compound	space group	system	functional	remark	result	experiment
In5N2AsSb2	Cm, No. 8	-	SCAN+rVV10	doubtful: it includes the strain energy of another functional's geometry	E_form 0.01 eV atom⁻¹	-
Y2SSe2	R-3m, No. 166	-	rVV10	-	V/N 27.5 Å³ per atom	-
MgLaCu2	Fm-3m	-	PET-OMAD-S (machine-learned potential)	-	lowest ω_opt(Γ) (< 0 if imaginary) 61.58 1/cm	-
PtNiCl6	R-3, No. 148	-	HSE06	without LO-TO splitting	highest optical phonon frequency at Γ 351 1/cm	-
KZrO3	C2/m	-	rev-vdW-DF2	-	E_form -2.72 eV atom⁻¹	-
IrCr3N	Pm-3m, No. 221	-	r²SCAN	doubtful: the cells may be in different spin or electronic states, so their differences needn't come from the stated change	V/N 10.9 Å³ per atom	-
O	P4_2/mnm, No. 136	at p = 3 GPa	r²SCAN+SOC	-	largest on-site spin moment 0.830 μB; magnitude of the largest atomic orbital magnetic moment 0.001 μB	-
SrSiO3	Pm-3m, No. 221	ε_[110] = -2.4%, uniaxial	rigid-ion Morse (force field)	-	V/N 10.4 Å³ per atom	unstrained SrSiO3 (C2/c): volume 14.92 Å³/atom (293 K, diffraction)
ZnBeS2	P-4m2, No. 115	-	r²SCAN	-	isotropic average of the lattice thermal conductivity tensor at 300 K 27.46 W m⁻¹ K⁻¹; lattice thermal conductivity κ_⊥ (normal to c) at 300 K 31.13 W m⁻¹ K⁻¹; lattice thermal conductivity κ_L along c at 300 K 20.12 W m⁻¹ K⁻¹; isotopically pure lattice thermal conductivity κ_pure at 300 K, averaged over x, y and z 30.08 W m⁻¹ K⁻¹	-
Ca5TeSe4	Immm	at 0.5 GPa	TPSSh	-	computed band-gap energy 2.40 eV	-
Na3PS4	Pmn21	-	HSE06	-	ρ_calc 1.817 g/cm3; average nearest-neighbour interatomic distance 2.298 Å; length of lattice vector a 8.438 Å; unit-cell edge length b 7.289 Å; unit-cell parameter c 6.782 Å; average nearest-neighbor distance at the 4-coordinate Na site 2.787 Å	Na3PS4 (cubic, I-43m): density 2.2 g/cm³ (approximate value)
RbNaGa2Si2	P4mm	-	PET-OMat-S (machine-learned potential)	-	lowest ω_opt(Γ) (< 0 if imaginary) 48.92 1/cm	-
VAg3S2Te2	Cmm2, No. 35	-	GGA-PBEsol	without LO-TO splitting	highest optical phonon frequency at Γ 403 1/cm	-
In2Pt	Fm-3m, No. 225	ε_[110] = +0.75%, uniaxial	WC	-	V/N 22.0 Å³ per atom	unstrained In2Pt (Fm-3m): volume 21.37 Å³/atom (diffraction)
Zn3Cu2Nb	P4/mmm, No. 123	-	HSE06	-	near-Fermi-level density of states (DOS, window half-width ≈ 0.2 eV) 0.278 states/eV per atom	-
GaInZr2	P4/mmm, No. 123	-	PET-OMat-S (machine-learned potential)	-	lowest ω_opt(Γ) (< 0 if imaginary) 90.30 1/cm	-
ScNbO4	Pnc2	-	BLYP+U	doubtful	hole eff. mass (directional harmonic avg.) 2.820 m0	-
Al4FeMn3	P4/mmm, No. 123	-	LDA	-	near-Fermi-level density of states (DOS, window half-width ≈ 0.2 eV) 0.846 states/eV per atom; spin polarisation near the Fermi level -54.74 %; largest on-site spin moment 1.910 μB	-
In2Na2OSe3	C2, No. 5	-	HISS	without LO-TO splitting	highest optical phonon frequency at Γ 564 1/cm	-
Be3Zn2O5	R3m	-	vdW-DF2	-	hole eff. mass (directional harmonic avg.) 1.459 m0	-
Ge2Si	Fm-3m	-	GGA-PBEsol	-	computed band-gap energy 0.00 eV	-
Ti2Ni5Pd	I4/mmm	-	r²SCAN+rVV10	-	E_form -0.45 eV atom⁻¹	-
WOBr3	C2/m, No. 12	ε_[100] = -1%, uniaxial	HSE06	-	near-Fermi-level density of states (DOS, window half-width ≈ 0.2 eV) 0.446 states/eV per atom	-
AlGaAsSb	P3m1, No. 156	at p = 6 GPa	r²SCAN	-	isotropic average of the lattice thermal conductivity tensor at 300 K 32.07 W m⁻¹ K⁻¹; lattice thermal conductivity κ_⊥ (normal to c) at 300 K 35.41 W m⁻¹ K⁻¹; lattice thermal conductivity κ_L along c at 300 K 25.41 W m⁻¹ K⁻¹; isotopically pure lattice thermal conductivity κ_pure at 300 K, averaged over x, y and z 32.79 W m⁻¹ K⁻¹	-